Task: estimate the r²SCAN result for B20 MnSi in P213.
Answer: formation energy per atom -0.33 eV atom⁻¹
Measurements on it find a formation enthalpy of -0.312 eV/atom.

Task: estimate the r²SCAN result for tetragonal BaMn2SnBi in P4/nmm, no. 129.
Answer: total magnetic moment per atom 0.00 μB/atom

Q: What does r2SCAN+rVV10 give for cubic CuI in Fm-3m, no. 225?
A: The ρ is 6.95 g/cc, the energy relative to the most stable decomposition products is 221 meV/atom, the cohesive energy (E_coh) is 2.77 eV atom⁻¹ and the DOS at E_F is 0.16 per eV per atom.
Experiment gives CuI (F-43m) a cohesive energy of 2.66 eV per atom (heats of formation). Experiment gives CuI (zincblende, F-43m) a density of 5.65 g/cm³.

Q: What does r2SCAN+U give for monoclinic Sr2Ca2Fe4O11 in C2, no. 5?
A: The theoretical E_g is 0.96 eV.

Task: estimate the r2SCAN+rVV10 result for cubic Rb2Pb2O3 in I213, no. 199.
Answer: ρ 6.48 g/cc, energy relative to the most stable decomposition products -57 meV/atom and cohesive energy (E_coh) 3.77 eV atom⁻¹

Q: What does r2SCAN+rVV10 give for hexagonal LiSrCl3 in P63/mmc, no. 194?
A: The ρ is 3.20 g/cc and the cohesive energy (E_coh) is 3.97 eV atom⁻¹.

Q: What does HSE06 give for orthorhombic Sr3NbN3 in Cmcm, no. 63?
A: The theoretical E_g is 1.56 eV.

Q: What does r2SCAN+rVV10 give for VMn in Pm-3m?
A: The formation energy per atom is -0.23 eV atom⁻¹.

Task: estimate the HSE06 result for rhombohedral Tl2HgSb2Te5 in R3m, no. 160.
Answer: theoretical E_g 0.57 eV

Q: What does rev-vdW-DF2 give for tetragonal Lu4O4TeSe in P4/mmm, no. 123?
A: The formation energy per atom is -3.04 eV atom⁻¹.

Q: What does an optimally tuned hybrid (PBE-based) give for LiBF4 in I41/a?
A: The theoretical lowest direct band gap minus fundamental band gap from the optimally tuned hybrid is 0.26 eV, the tuned short-range exact-exchange admixture is 49.9 % and the spread of the Wannier function used for tuning is 1.12 Å².

Q: What does r²SCAN give for CsCu2Cl3 in Cmcm?
A: The ρ is 3.83 g/cc, the energy relative to the most stable decomposition products is 32 meV/atom and the cohesive energy (E_coh) is 3.23 eV atom⁻¹.

Q: What does PBE give for rhombohedral TlTaF6 in R-3m, no. 166?
A: The ρ is 5.48 g/cc, the energy relative to the most stable decomposition products is -137 meV/atom and the cohesive energy (E_coh) is 5.13 eV atom⁻¹.

Q: What does PBE give for orthorhombic Ir3Be5 in Cmmm, no. 65?
A: The total magnetic moment per atom is 0.00 μB/atom.

Task: estimate the r²SCAN result for Ar2AgBiF6 in Fm-3m.
Answer: mean atomic volume 17.3 A^3/atom

Q: What does r²SCAN give for orthorhombic Cu3AsS4 in Pmn21, no. 31?
A: The theoretical E_g is 0.16 eV.
In the lab, it shows a band gap of 1.24 eV.